Simulation summary

zinc-blende CdS by optB88-vdW -> atomic volume 26.2 Å3/atom; vs measured: volume = 24.81 Å³/atom (diffraction)
TiSnS$_4$ (titanium tin sulfide), ultrathin sheet, at the lattice parameters of TiSnSe$_4$ by PBE -> theoretical E$_g$ (direct) 0.672 eV
Pb$_5$Ge$_3$O$_8$ (Cm, no. 8), -1% (010) biaxial strain by rev-vdW-DF2 -> atomic volume 17.5 Å3/atom
OsGe (osmium germanide) (P2$_1$3, no. 198), +0.8% (111) biaxial strain by GW (G₀W₀@PBE) (remark: doubtful: the step to a band edge, which was taken from another method's bands, may not hold here) -> theoretical VBM–CBM gap 0.63 eV
LiCu3Al4O8 (C2), -0.5% biaxial strain in the (010) plane by PBEsol -> a-axis length 7.412 Å, b 7.608 Å, cell length c 6.362 Å, crystallographic density D$_x$ 4.013 g/cm3, avg. NN distance r$_{NN}$ 1.802 Å, shortest Cu–X distance (X in the first shell) 1.896 Å
Ni3PdGeSi3 (Pm) by PBEsol -> average of the 10 shortest interatomic distances from the Ni site 2.523 Å
Ce-Rh-In compound CeRhIn$_5$ (P4/mmm, no. 123), -1.2% (001) biaxial strain by PBEsol -> average DOS within approximately ±0.2 eV of the Fermi level 1.010 states/eV per atom, spin polarisation near the Fermi level 45.69 %, maximum atom-resolved spin moment 0.631 μ_B; vs measured: unstrained CeRhIn5 (P4/mmm): ordered moment = 0.75 μB (for Ce)
rock-salt ZrC (Fm-3m) by PBEsol (remark: doubtful) -> avg. NN distance r$_{NN}$ 2.332 Å